Computed values

Sc2Fe4O9 in P21/c by r2SCAN → maximum local spin moment 4.050 μ_B
rhombohedral manganese orthotellurate in R3̄, -2.25% biaxial strain parallel to (112̄0), zero out-of-plane strain by PBEsol (remark: not the ground state) → maximum local spin moment 4.421 μ_B, energy relative to the unstrained structure 12.40 meV per atom, average in-plane normal stress (+ tensile, − compressive) -7.306 GPa
triclinic CrVOF₅ in P1 by r2SCAN → maximum local spin moment 2.830 μ_B
cubic CaPbCrNbO₆ in F4̄3m by PBE → maximum local spin moment 2.645 μ_B
monoclinic Ni₃Cu₄ in C2/m, +1.5% uniaxial strain parallel to [010] by LDA → maximum local spin moment 0.000 μ_B
tetragonal manganese sulfide in I4̄m2, +1% (001) biaxial strain by r²SCAN+rVV10 → maximum local spin moment 4.254 μ_B [observed: unstrained MnS (α, Fm-3m): ordered moment 5 μB (for Mn, low temperature, neutron diffraction)]
cubic rubidium hexafluoromanganate(IV) by rVV10+U → maximum local spin moment 2.895 μ_B
orthorhombic lithium hexafluoromanganate(IV) in Cmmm by PBEsol → maximum local spin moment 2.646 μ_B, energy relative to the P42/mnm ordering 98.98 meV per atom
cobalt chloride, 2D sheet, uniaxial strain of +2% parallel to the shortest primitive vector by WC → maximum local spin moment 2.486 μ_B
rhombohedral Co₅PdO₈ in R3̄m by r2SCAN → maximum local spin moment 2.640 μ_B
cubic LiInFe₄O₈ in F4̄3m by PBE (remark: not the ground state; doubtful) → maximum local spin moment 3.619 μ_B
rhombohedral Rb₄SrMn₃F₁₂ in R3̄m by r2SCAN → maximum local spin moment 4.600 μ_B
monoclinic Li₂MnO₂F in Cc, +2% (001) biaxial strain by PBE → maximum local spin moment 3.575 μ_B
rutile nickel fluoride in P4₂/mnm by RPBE (remark: not the ground state) → maximum local spin moment 1.732 μ_B [observed: ordered moment 2 μB (rutile, for Ni)]
monoclinic KFeSe₂ in C2/c, +1.5% (001) biaxial strain by LDA → maximum local spin moment 2.522 μ_B, mh* (harmonic average over directions) 0.959 mₑ [observed: unstrained KFeSe2 (C2/c): ordered moment 3 μB (powder, for Fe, neutron diffraction)]
orthorhombic nickel chromate in Cmcm, +1% uniaxial strain parallel to [100] by r2SCAN → maximum local spin moment 1.586 μ_B, energy relative to the unstrained structure 0.635 meV per atom, uniaxial stress (tension positive) 1.893 GPa